formula  symmetry  case  functional  volume [Å³ per atom]  experiment
Cs2Rb6AuTl6In5  No. 148  -  r2SCAN+rVV10  40.1  -
PdHf2O5  No. 19  -  r2SCAN  14.2  -
Ti4C  No. 166  without spin polarization  r2SCAN  14.9  -
LaIn3O6  No. 164  -  r2SCAN  14.6  -
Mn7Rh8S  No. 221  -  r2SCAN+rVV10  13.8  -
Y2Pt2Te5  P21/m  -  r2SCAN+rVV10  29.9  -
K2Se2O7  No. 15  -  HSE06  17.2  -
CoSnSi2  No. 2  -  r2SCAN  16.9  -
AuScGeO5  No. 8  -  r2SCAN  13.2  -
Cu2AgIn3  No. 115  -  r2SCAN  18.7  -
CoGeS4  P1  -  r2SCAN+rVV10  18.8  -
Gd3TiO6  Cmc21  -  r2SCAN+U  14.1  -
Bi2OS2  P4/nmm  -  vdW-DF3-opt2  21.9  -
La6Cu5GaAl18  No. 99  -  r2SCAN  19.8  -
InBi  P63mc  -  r2SCAN+rVV10  37.8  InBi (P4/nmm): volume 29.88 Å³/atom (diffraction)
Li2Ti2NbN5  No. 15  without spin polarization  r2SCAN  11.4  -